Simulation summary

crystal	space group	case	functional	remark	result	lab value
hexagonal B₂NP	P6̄m2	-	DFT-PBEsol	doubtful: it includes the strain energy of another functional's geometry	enthalpy of formation 0.14 eV/atom	-
ScIn2GaO6	R3	-2.4% biaxial strain in the (0001) plane	DFT-PBE	-	ε_⊥ (normal to the (0001) plane) 2.244 %	-
monoclinic BiSb₃Se₄Te₂	Pm	biaxially strained by -1.5% in the (001) plane	HSEsol	-	calculated band gap E_g 0.55 eV	-
GaAlPAs	R3m	-	DFT-r2SCAN	-	volume per atom 21.6 Å^3/atom	-
rhombohedral SiSn	R3m	biaxially strained by -1.5% in the (0001) plane	PET-OMat-S (machine-learned potential)	-	volume per atom 27.2 Å^3/atom	-
orthorhombic Sn₂NiCu₅	Pmm2	-	DFT-PBE	-	enthalpy of formation -0.02 eV/atom	-
SrGdAl3O7	Cmm2	-	PBE+U	-	largest single-site spin moment (m_max) 6.840 Bohr magnetons	-
Cu3In2ScO6	P-3m1	on the lattice of Cu3In2AlO6	PBEsol+U	-	calculated band gap E_g 0.71 eV	-
rhombohedral ScInO₃	R3̄c	-	DFT-PBEsol	-	volume per atom 12.3 Å^3/atom	-
tetragonal PbAl₂CaO₆	P4/mmm	-	r²SCAN+rVV10	-	volume per atom 10.3 Å^3/atom	-
orthorhombic NbTaP₂	Imm2	Imm2 chemical order, 50% hetero-pairs	PET-OMat-S+D3(BJ) (machine-learned potential)	-	volume per atom 15.5 Å^3/atom	-
orthorhombic Hg₄MgSSe₄	Imm2	-	PET-MAD-S 1.6+D3(BJ) (machine-learned potential)	-	volume per atom 27.8 Å^3/atom	-
chalcopyrite copper gallium ditelluride	-	-	DFT-PBE	doubtful: the gap is so narrow that the bands may be inverted	hole conductivity effective mass (directional harmonic mean) 0.066 m0	CuGaTe2 (I-42d): hole mass = 0.65 m_e (powder, doped, 300 K, density-of-states mass from measured Seebeck and Hall data)
hexagonal LiCsTe₂	P6₃/mmc	under an applied pressure of 1.5 GPa	DFT-PBEsol	-	volume per atom 35.4 Å^3/atom	-
InAlO3	R32	+2% biaxial strain in the (10-10) plane, other dimensions held	DFT (LDA)	-	calculated band gap E_g 2.17 eV	-
Ni9Al2Ge	P4/mmm	-	DFT-PBE	-	largest single-site spin moment (m_max) 0.000 Bohr magnetons	-
tetragonal Zn₄HgAs₃	P4/mmm	-	PET-OMAD-S (machine-learned potential)	-	c11 81.95 GPa; c12 15.50 GPa; c13 28.69 GPa; c33 47.86 GPa; c44 -0.92 GPa	-
Na6SbBi	P-6m2	+0.5% uniaxial strain along [1-100]	PET-MAD-S 1.6 (machine-learned potential)	without LO-TO splitting	ω_max(Γ) 199 cm^-1	-
monoclinic Sn₂Si₃	Cm	biaxially strained by +1% in the (001) plane	DFT-PBEsol	-	volume per atom 25.6 Å^3/atom	-
orthorhombic CuAuCsCl₃	Ama2	uniaxial strain ∥ [100]: -0.8%	DFT-PBE	-	strain energy E_s 0.086 meV per atom; longitudinal stress in uniaxial tension (+) or compression (−) -0.110 GPa	-
WO3	P4/nmm	-2% biaxial strain in the (001) plane	DFT-PBEsol	doubtful	hole conductivity effective mass (directional harmonic mean) 1.580 m0; strain energy E_s 16.56 meV per atom	-
WZ indium monophosphide	-	-	r²SCANh	-	calculated minimum direct band gap 1.680 eV	InP (P63mc): band gap = 1.42 eV (nanostructure, 300 K, photoluminescence)
Li2TlAl	Fm-3m	-	r²SCAN+rVV10	-	volume per atom 17.6 Å^3/atom	-
monoclinic In₂GeSiO₇	Cm	biaxially strained by +2.4% in the (001) plane	DFT-PBE	-	volume per atom 13.2 Å^3/atom	-
trigonal MoWN₂	P3m1	biaxially strained by +2% in the (101̄0) plane	rVV10	-	near-Fermi-level density of states (DOS, window half-width ≈ 0.2 eV) 0.731 states/eV per atom; strain energy E_s 12.60 meV per atom; mean in-plane stress σ_∥ (positive = tensile) 8.534 GPa	-
orthorhombic BAlAsSb	Pmm2	-	SCAN	-	near-Fermi-level density of states (DOS, window half-width ≈ 0.2 eV) 0.038 states/eV per atom	-
hexagonal Mg₂Li	P6₃/mmc	-	DFT-PBEsol	doubtful	near-Fermi-level density of states (DOS, window half-width ≈ 0.2 eV) 0.384 states/eV per atom	-
dyscrasite (Ag₃Sb)	Pmm2	-	DFT-PBEsol	-	enthalpy of formation 0.07 eV/atom	formation enthalpy = -0.5199 kJ/mol (powder, EMF)
trigonal Cd₃MgS₂Te₂	P3m1	in the MgZn₃S₂Te₂ lattice	PBE0	-	calculated band gap E_g 1.95 eV	-
orthorhombic FeTeSe	Pmn2₁	+2% equibiaxial strain in (001), other strain components zero	DFT (LDA)	doubtful: the gap is so narrow that the bands may be crossed or inverted	calculated band gap E_g 0.09 eV	-
orthorhombic CoFeF₄	Cmmm	uniaxially strained by -2.4% along [010], zero transverse strain	DFT-PBE	-	average nearest-neighbor distance 2.003 Å; minimum first-shell coordination distance d_min of Fe 2.008 Å; longest Fe bond length in the first coordination shell 2.088 Å	-
trigonal NiCoFe	P3m1	in the FeCoPd lattice	DFT-PBEsol	-	average nearest-neighbor distance 2.555 Å; avg. NN distance at the Ni site (12 neighbors) 2.593 Å	-